DFT results

Compound & Symmetry & System & Method & Remark & Theoretical VBM–CBM gap [eV] & experimental value \\
\hline
anticotunnite sodium sulphide (001) surface & - & 12.5 Å film & PBE+D4 & - & 1.91 & - \\
rhombohedral BiYI$_6$ & #146 & nanosheet, 1 layer & HSE06@PBE & - & 3.94 & - \\
monoclinic AlGaO$_3$ (100) surface & - & 17.7 Å film & DFT-PBE & - & 3.00 & AlGaO3 (alloy, R-3c): band gap 6.45 eV (film, XPS energy-loss onset) \\
orthorhombic ordered Ge$_{0.5}$Si$_{0.5}$O$_2$ (010) surface & #65 & 15.3 Å film & DFT-PBEsol & - & 2.32 & - \\
NiSiAs & F-43m & (110) surface, 5.9 Å film & DFT-r2SCAN & - & 0.00 & - \\
monoclinic MoW$_2$S$_6$ & #8 & nanosheet, 1 layer & DFT-PBE & - & 1.82 & - \\
AlPt & - & (001) surface slab, about 10 Å thick, with Ga for the outermost Al & DFT-r2SCAN & - & 0.00 & - \\
cubic Sn$_2$Ag (111) surface & #225 & 7.9 Å film & optB86b-vdW & - & 0.00 & - \\
In4GaP5 & Cm & - & DFT-PBE & - & 0.37 & Ga0.2In0.8P (alloy, F-43m): band gap 1.54 eV (single crystal, 300 K, direct, absorption) \\
WC-type tantalum monocarbide & - & - & AM05 & - & 0.00 & - \\
zinc telluride & - & (10$\bar{1}$0) surface slab, about 7 Å thick, with Se for the outermost Te & DFT-PBEsol & - & 1.84 & - \\
tetragonal MoCrO$_6$ & #103 & - & DFT-r2SCAN & doubtful: the gap is so narrow that the bands may be crossed or inverted & 0.12 & - \\
Sn2Ge2C & Cm & (010) surface, 5.9 Å film & PBEsol+D3(BJ) & - & 0.39 & - \\
1T-SnSe2 & P-3m1 & sheet, 1 layer & HSE06@PBE & - & 1.37 & bulk SnSe2 (1T layered hexagonal (trigonal), P-3m1): band gap 1.0 eV (optical absorption) \\
Bi2Se3 & Pnma & - & DFT-HSE06 & - & 1.40 & Bi2Se3 (R-3m): band gap 0.3 eV (298 K) \\
tetragonal CdCs$_2$Cl$_2$F$_2$ & #139 & - & DFT (LDA) & - & 3.10 & - \\
InGaS3 & R32 & - & HSE06@PBE & - & 1.33 & InGaS3 (P61): band gap 2.73 eV (imaging spectroscopic ellipsometry) \\
monoclinic Al$_2$In$_2$BAs$_5$ (010) surface & #8 & 4.0 Å film & HSE06@PBE & - & 2.21 & - \\
Sc5InN6 & C2/m & - & DFT-PBE & - & 0.42 & - \\
indium(III) phosphide & - & (110) surface slab, about 10 Å thick, with N for the outermost P & PBE+D4 & - & 0.19 & - \\
NiPdGeSi & - & (010) surface slab, about 12 Å thick (on the ordered crystal's own axes), with Pt for the outermost Ge & DFT-r2SCAN & - & 0.00 & - \\
GaN & - & (10-10) film, about 14 Å thick, with In for the outermost Ga & HSE06@PBE & - & 1.58 & - \\
monoclinic ZnSiPAs (010) surface & #9 & 7.7 Å film & AM05 & - & 0.78 & - \\
rhombohedral Mn$_3$Cd$_2$Te$_5$ (11$\bar{2}$0) surface & #160 & 4.5 Å film & DFT-PBE & not the ground state & 0.51 & - \\
orthorhombic SnSi$_2$O$_6$ & #21 & - & DFT-HSE06 & - & 5.15 & - \\
w-aluminum nitride & - & - & GW (G0W0 from PBE) & - & 5.64 & band gap 6.2 eV (wurtzite, 300 K, direct) \\
orthorhombic In$_3$PAs$_2$ (010) surface & #44 & 19.0 Å film & DFT-HSE06 & - & 1.40 & bulk In3PAs2 (alloy, F-43m): band gap 0.7 eV (0 K, transmission edge and photoluminescence) \\
Al5InP3As3 & P1 & - & DFT-PBEsol & - & 1.39 & - \\
Bi2PCl2I & Pmn21 & sheet, 2 layers & DFT-HSE06 & - & 1.61 & - \\
tetragonal Ga$_3$SbS$_4$ & #139 & - & DFT-PBEsol & - & 0.00 & - \\
tetragonal ordered CdS$_{0.5}$Se$_{0.5}$ & #115 & - & HSE06@PBE & - & 1.63 & - \\
rhombohedral ordered Hg$_{0.4}$Mg$_{0.6}$S$_{0.8}$Se$_{0.2}$ (11$\bar{2}$0) surface & #160 & 4.1 Å film & DFT-PBEsol & - & 2.06 & - \\